DFT-r2SCAN gives tetragonal Ga<sub>3</sub>CuP<sub>2</sub>Se<sub>2</sub> (P-4m2, no. 115) a n (E ⊥ c) of 3.044 and a refractive index for light polarized along the c axis of 3.114. DFT-r2SCAN gives orthorhombic PtGeSe (Pca2<sub>1</sub>, no. 29) a refractive index n<sub>a</sub> (E ∥ a) of 4.367, a refractive index n<sub>b</sub> (E ∥ b) of 4.361 and a refractive index for light polarized along the c axis of 4.398. DFT-r2SCAN gives orthorhombic auric oxide (Fdd2, no. 43) a refractive index n<sub>a</sub> (E ∥ a) of 3.098, a refractive index n<sub>b</sub> (E ∥ b) of 2.932 and a refractive index for light polarized along the c axis of 2.378. r2SCAN and r2SCAN+rVV10 predicts that tetragonal Ga<sub>2</sub>TeS<sub>2</sub> (I4<sub>1</sub>md, no. 109) has a n (E ⊥ c) of 2.477 and a refractive index for light polarized along the c axis of 2.402. DFT-r2SCAN predicts that rhombohedral NbInMg<sub>2</sub>O<sub>6</sub> (R3, no. 146) has a n (E ⊥ c) of 2.056 and a refractive index for light polarized along the c axis of 2.023. DFT-r2SCAN gives CsBrO3 (R3m) a n (E ⊥ c) of 1.688 and a refractive index for light polarized along the c axis of 1.566. Measurements on it find a refractive index of 1.684 (powder, at 589 nm, in the basal plane, grain immersion in white light) and a refractive index of 1.601 (hexagonal, at 589 nm, along c). DFT-r2SCAN gives tetragonal ordered MgTe<sub>0.75</sub>Se<sub>0.25</sub> (P-4m2, no. 115) a n (E ⊥ c) of 2.197 and a refractive index for light polarized along the c axis of 2.202. r2SCAN and r2SCAN+rVV10 gives orthorhombic Bi<sub>3</sub>AsS<sub>6</sub> (Cmc2<sub>1</sub>, no. 36) a refractive index n<sub>a</sub> (E ∥ a) of 3.319, a refractive index n<sub>b</sub> (E ∥ b) of 3.315 and a refractive index for light polarized along the c axis of 3.514. DFT-r2SCAN predicts that tetragonal SnZn<sub>2</sub>Se<sub>4</sub> (I-4, no. 82) has a n (E ⊥ c) of 2.688 and a refractive index for light polarized along the c axis of 2.699. DFT-r2SCAN predicts that tetragonal AlAgSiS<sub>4</sub> (I-4, no. 82) has a n (E ⊥ c) of 2.229 and a refractive index for light polarized along the c axis of 2.214. DFT-r2SCAN gives monoclinic TaLaN<sub>3</sub> (Cm, no. 8) a refractive index for light polarized at θ = 13° from z and φ = 180° from x of 2.912, a refractive index for light polarized at θ = 77° from z and φ = 0° from x of 3.012 and a refractive index n<sub>b</sub> (E ∥ b) of 3.037. DFT-r2SCAN gives orthorhombic sodium metasilicate (Cmc2<sub>1</sub>, no. 36) a refractive index n<sub>a</sub> (E ∥ a) of 1.519, a refractive index n<sub>b</sub> (E ∥ b) of 1.526 and a refractive index for light polarized along the c axis of 1.534. Experimentally, it has a refractive index of 1.52 (orthorhombic, single listed value) and a refractive index of 1.52 (298 K, solid). DFT-r2SCAN gives SrCaP2 (P-62m) a n (E ⊥ c) of 2.439 and a refractive index for light polarized along the c axis of 2.956. DFT-r2SCAN predicts that monoclinic In<sub>3</sub>AsP<sub>2</sub> (Cc, no. 9) has a refractive index for light polarized at θ = 73° from z and φ = 0° from x of 3.238, a refractive index n<sub>b</sub> (E ∥ b) of 3.238 and a refractive index for light polarized at θ = 17° from z and φ = 180° from x of 3.239. DFT-r2SCAN gives SrAlSi5O2N7 (P1) a refractive index for light polarized at θ = 53° from z and φ = 87° from x of 1.875, a refractive index for light polarized at θ = 52° from z and φ = −39° from x of 1.904 and a refractive index for light polarized at θ = 60° from z and φ = −157° from x of 1.917. DFT-r2SCAN gives trigonal CuYSe<sub>2</sub> (P3m1, no. 156) a n (E ⊥ c) of 2.947 and a refractive index for light polarized along the c axis of 2.888.